Measurements on CsYTe3O8 (R-3) find a = 7.377, c = 28.933 Å (298 K, diffraction). With revPBE+D3, we obtain for CsYTe<sub>3</sub>O<sub>8</sub> (R-3) an a of 7.360 angstrom and a unit-cell parameter c of 28.986 angstrom.

Experiment gives Pd2ZrSn (Fm-3m) a = 6.561 Å (cubic MnCu2Al-type full Heusler, 300 K, powder XRD). With AM05, we obtain for Pd<sub>2</sub>ZrSn (Fm-3m) an a of 6.539 angstrom.

Measurements on NiS2 (Pa-3) find a = 5.688 Å (powder). Calculations on vaesite (NiS<sub>2</sub>) with r²SCANh yield an a of 5.727 angstrom.

With BLYP, we obtain for Sr(OH)<sub>2</sub> (Pnma) an a of 10.396 angstrom, a unit-cell parameter b of 4.006 angstrom and a unit-cell parameter c of 6.199 angstrom.

Measurements on Bi2CdS4 (C2/m) find a = 13.12, b = 3.986, c = 14.623 Å (single crystal, 296.2 K, single-crystal X-ray diffraction, on the paper's own axes). Calculations on Bi<sub>2</sub>CdS<sub>4</sub> (C2/m) with rev-vdW-DF2 yield an a of 13.143 angstrom, a unit-cell parameter b of 4.003 angstrom, a unit-cell parameter c of 14.620 angstrom and a unit cell parameter beta of 116.50 deg.

As measured, YbFeO3 (Pnma) has a = 5.557, b = 7.57, c = 5.231 Å (powder XRD, on the paper's own axes). Calculations on orthoferrite YbFeO<sub>3</sub> with BLYP yield an a of 5.863 angstrom, a unit-cell parameter b of 7.428 angstrom and a unit-cell parameter c of 5.302 angstrom.

In the lab, Ti5Ge3 (P63/mcm) shows a = 7.537, c = 5.223 Å (Mn5Si3 type, X-ray diffraction). With DFT-PBE, we obtain for Ti<sub>5</sub>Ge<sub>3</sub> (P6<sub>3</sub>/mcm) an a of 7.584 angstrom and a unit-cell parameter c of 5.217 angstrom.

Experimentally, Dy4GaSbS9 (Aea2) has a = 13.476, b = 13.81, c = 14.011 Å (293 K, diffraction, on the paper's own axes). Calculations on Dy<sub>4</sub>GaSbS<sub>9</sub> (Aea2) with DFT-r2SCAN yield an a of 13.490 angstrom, a unit-cell parameter b of 13.839 angstrom and a unit-cell parameter c of 14.101 angstrom.